Simulation summary

Cd2SiMoO7 in #8, -3% uniaxial strain along [010] / MACE-MPA-0 (machine-learned potential) / atomic volume 14.2 A^3/atom
ordered Zn0.25Cd0.75Se in #121, -1.6% uniaxial strain along [110] / PBE+D3(BJ) / atomic volume 23.4 A^3/atom
zinc-blende InN / PET-OMAD-S (machine-learned potential) / atomic volume 15.5 A^3/atom [experimental value: InN (P63mc): volume 15.39 Å³/atom (diffraction)]
ordered Hf0.2Ti0.8S0.6Se1.4 in #156, -1.2% biaxial strain in the (0001) plane / PBE+D3(BJ) / atomic volume 20.1 A^3/atom